We ran rev-vdW-DF2 on monoclinic W4Se7Te [Pm, #6] (+1.6% equibiaxial strain in (001), other strain components zero) and found that its theoretical E_gap is 0.78 eV. We ran HSE on tausonite (strontium titanate) and found that its theoretical direct band gap is 3.550 eV. Measurements on it find a smallest direct gap of 3.75 eV (perovskite, ellipsometry). We ran GGA-PBE on GeSi2N4 [Cc] (-0.5% uniaxial strain along [010]) and found that its cell volume per atom is 10.3 Å³/atom. We ran PET-OMAD-S (machine-learned potential) on tetragonal BaHg2As2 [I4/mmm, #139] (uniaxial [110] strain of +1.2%) and found that its cell volume per atom is 25.7 Å³/atom. When rhombohedral PbMgS2 [R-3m, #166] is calculated with GGA-PBE, the CBM effective mass is 0.31 mₑ. When orthorhombic W2MoS9 [Cmmm, #65] (external pressure of 0.5 GPa) is calculated with r²SCAN, the distance from molybdenum to the furthest atom in its first coordination sphere is 2.344 angstrom and the relative volume variation is -0.653 %. We ran GGA-PBEsol on anatase hafnium oxide and found that its minimum optical phonon frequency ω_min at the Γ point (imaginary modes negative) is 116.6 cm⁻¹, its average ε_∞ is 4.140, its mean long-wavelength refractive index is 2.035 and its birefringence (n_e − n_o) is -0.025. Experimentally, HfO2 (phase not stated) has an electronic permittivity of 4 (from refractive index squared) and a refractive index of 1.95 (infrared). When monoclinic MgCdZn2Se4 [Cm, #8] is calculated with SevenNet-0 (machine-learned potential) (remark: without LO-TO splitting), the highest-frequency Γ mode without LO–TO splitting is 269 cm⁻¹. We ran rSCAN on MgY2Ge2 [P4/mbm] (remark: doubtful: it includes the strain energy of another functional's geometry) and found that its heat of formation is -0.90 eV/atom. When hexagonal Au2In [P63/mmc, #194] (keeping the Cu2In lattice) is calculated with DFT-LDA, the density of states N(E) averaged over approximately E_F ± 0.2 eV is 0.158 states/eV per atom. When cubic Sn2ScIn [Fm-3m, #225] is calculated with GGA-PBE, the density is 6.375 g cm⁻³, the mean distance to the closest neighbouring atom is 3.227 angstrom, the cell length a is 7.452 angstrom and the mean distance d_avg of the 8 nearest atoms from the Sc site is 3.227 angstrom. We ran GGA-PBE on trigonal Hg2SSe [P3m1, #156] (biaxially strained by -2.25% in the (0001) plane) and found that its cell volume per atom is 28.1 Å³/atom. When trigonal MgCd2ZnS4 [P3m1, #156] (biaxially strained by +0.5% in the (0001) plane) is calculated with GGA-PBEsol, the cell length a is 4.019 angstrom, the c-axis lattice parameter is 13.11 angstrom, the density is 4.009 g cm⁻³, the mean distance to the closest neighbouring atom is 2.423 angstrom, the shortest S–X distance (X in the first shell) is 2.321 angstrom and the distance from sulfur to the furthest atom in its first coordination sphere is 2.523 angstrom. When ThLa [Pm-3m] is calculated with PBEsol+U, the density of states N(E) averaged over approximately E_F ± 0.2 eV is 2.044 states/eV per atom and the Fermi velocity averaged over the Fermi surface is 3.602 10⁵ m/s. When cubic boron arsenide [F-43m, #216] is calculated with r²SCAN+rVV10, the Hill-averaged shear modulus G_H is 137.7 GPa, the VRH Young's modulus is 312.9 GPa and the Voigt-Reuss-Hill Poisson ratio ν_VRH is 0.136. Experimentally, it has a shear modulus of 128 GPa (zincblende, single crystal, averaged), a Young's modulus of 388 GPa (cubic, single crystal) and a Poisson's ratio of 0.22 (cubic). When rhombohedral Sn2ZrNbO6 [R3m, #160] is calculated with MACE-MPA-0 (machine-learned potential), the heat of formation is -2.30 eV/atom.